We ran DFT-r2SCAN on WNbC₂ in P4/mmm, no. 123 (cell parameters taken from TaNbC₂) and found that its bulk modulus B_0 is 296 GPa. We ran DFT-PBEsol on Sr₂RuO₂S₂ in I4/mmm, no. 139 (+0.75% (110) biaxial strain) and found that its cell parameter a is 4.039 Å, its lattice parameter c is 14.78 Å, its density is 5.131 g/cm^3, its average distance from each atom to its closest neighbor is 2.346 Å, its shortest Ru nearest-neighbour distance is 2.020 Å and its distance from ruthenium to the furthest atom in its first coordination sphere is 2.020 Å. When Sr₂InVO₆ in Fm-3m, no. 225 (cell parameters taken from Sr₂InTaO₆) is calculated with DFT-r2SCAN, the average distance from each atom to its closest neighbor is 2.135 Å and the average distance from the V site to its 6 nearest neighbors is 1.910 Å. When InAlP₂ in R3m, no. 160 (-1.2% axial strain in the [11-20] direction) is calculated with DFT (LDA), the directional harmonic mean hole mass ⟨1/m_h*⟩⁻¹ is 0.256 m₀, the strain-induced change in total energy is 1.088 meV per atom and the applied uniaxial stress (σ > 0 for tension) is -1.304 GPa. When Ba₂Sc₂CAs₂ in P-6m2, no. 187 is calculated with DFT-PBE (remark: doubtful), the D(E) averaged from about 0.2 eV below to about 0.2 eV above E_F is 0.446 states/eV per atom. We ran GLLB-SC on Bi₂GaInS₆ in P-6m2, no. 187 (+3% axial strain in the [0001] direction) and found that its directional harmonic mean hole mass ⟨1/m_h*⟩⁻¹ is 0.689 m₀. We ran HSEsol on PdHgP4 in Pc and found that its calculated minimum vertical band gap is 1.150 eV. We ran DFT-PBE on cubic PbHfO3 in Pm-3m and found that its conduction-band effective mass is 0.28 m₀. When Cu2H2OS in Pm is calculated with DFT-PBEsol, the calculated energy gap is 0.00 eV. When ScAu₂ in I4/mmm, no. 139 is calculated with DFT-PBEsol, the D(E) averaged from about 0.2 eV below to about 0.2 eV above E_F is 0.352 states/eV per atom and the average band velocity magnitude at E_F is 5.750 10⁵ m/s. We ran DFT-r2SCAN on Hf₂TiNbN₄ in P2/m, no. 10 and found that its cell volume per atom is 10.9 Å³/atom. We ran HSE06@PBE on BaSnZr₂O₆ in P4/mmm, no. 123 and found that its calculated minimum vertical band gap is 4.289 eV. When Ga5As4Sb in Cm (+1.5% uniaxial strain along [010]) is calculated with DFT-PBEsol, the cell parameter a is 13.46 Å, the b lattice parameter is 4.134 Å, the lattice parameter c is 9.930 Å, the density is 5.341 g/cm^3, the average distance from each atom to its closest neighbor is 2.468 Å and the shortest Sb nearest-neighbour distance is 2.598 Å. When half-Heusler LiMgP in F-43m, no. 216 is calculated with DFT-r2SCAN, the calculated minimum vertical band gap is 3.141 eV. We ran SevenNet-0 (machine-learned potential) on Ti₂Ta₂NbNi₅ in P4/mmm, no. 123 and found that its wavenumber of the lowest-lying optical phonon at the Brillouin zone centre (negative if imaginary) is 40.57 cm^-1. When GeS in R3m, no. 160 is calculated with GW (G0W0@PBE) (remark: doubtful: the step to a band edge, which was taken from another method's bands, may not hold here), the calculated minimum vertical band gap is 0.265 eV. When GeS (Pnma) is measured, the smallest direct gap is 1.6 eV (single crystal, room-temperature absorption). We ran DFT-PBE on InAl₂GaSe₆ in Cm, no. 8 and found that its directional harmonic mean hole mass ⟨1/m_h*⟩⁻¹ is 0.793 m₀. We ran DFT-PBEsol on Co₂AgCu₂ in C2/m, no. 12 (-1% axial strain in the [001] direction) and found that its D(E) averaged from about 0.2 eV below to about 0.2 eV above E_F is 0.963 states/eV per atom, its electron spin polarization in an energy window around E_F is -67.18 %, its maximum atom-resolved spin moment is 1.620 μB, its strain-induced change in total energy is 0.340 meV per atom and its applied uniaxial stress (σ > 0 for tension) is -0.617 GPa. When InGaAl₂P₄ in P3m1, no. 156 (+1.5% (0001) biaxial strain) is calculated with GFN1-xTB (tight binding), the cell volume per atom is 23.3 Å³/atom. We ran DFT-PBE on Ni₉Al₃C in P4/mmm, no. 123 and found that its formation energy per atom is -0.35 eV atom⁻¹. When D03 Mg₃La is calculated with DFT-PBE, the formation energy per atom is -0.14 eV atom⁻¹. Experiment gives it a formation enthalpy of -51.7 kJ/mol (DO3). When CrB-type SrSi is calculated with PET-MAD-S 1.6 (machine-learned potential), the cell volume per atom is 27.7 Å³/atom. As measured, it has a volume of 27.64 Å³/atom (diffraction). We ran DFT-PBEsol on Ga₇As₆Sb in I-4m2, no. 119 (-0.8% (001) biaxial strain) and found that its strain-induced change in total energy is 1.145 meV per atom and its average in-plane stress (tensile positive) is -0.899 GPa. When ZnMnS₂ in P3m1, no. 156 is calculated with DFT-PBEsol, the maximum atom-resolved spin moment is 4.309 μB.